Computed values

- monoclinic Tl₂MnFeS₄ [C2, no. 5]: DFT (r2SCAN) V/N 24.9 Å³ per atom
- double perovskite Ca₂ScNbO₆: DFT (r2SCAN) V/N 12.2 Å³ per atom
- 1T-manganese dioxide [P3̄m1, no. 164]: r2SCAN+rVV10 V/N 10.4 Å³ per atom; vs experimental value: MnO2 (P42/mnm): volume = 9.21 Å³/atom (diffraction)
- orthorhombic sodium aurate [Pmma, no. 51]: DFT (r2SCAN) V/N 13.9 Å³ per atom
- monoclinic EuH₂B₂O₃ [P2₁, no. 4]: DFT (r2SCAN) V/N 9.4 Å³ per atom
- Rh5In6 [P4/mmm]: DFT (PBE) V/N 18.2 Å³ per atom
- tetragonal CeCoSi₃ [I4mm, no. 107]: DFT (r2SCAN) V/N 16.0 Å³ per atom
- hexagonal LiSrP [P6̄m2, no. 187]: HSEsol V/N 21.8 Å³ per atom
- orthorhombic CrMn₂GaB₄ [Pmmm, no. 47]: DFT (PBEsol) V/N 8.4 Å³ per atom
- trigonal CaGa₂Al₂As₄ [P3̄m1, no. 164]: DFT (PBE) V/N 23.6 Å³ per atom
- tetragonal NaAgI₂ [I4₁/amd, no. 141]: DFT (r2SCAN) V/N 31.1 Å³ per atom
- elpasolite CABB: r2SCAN+rVV10 V/N 35.5 Å³ per atom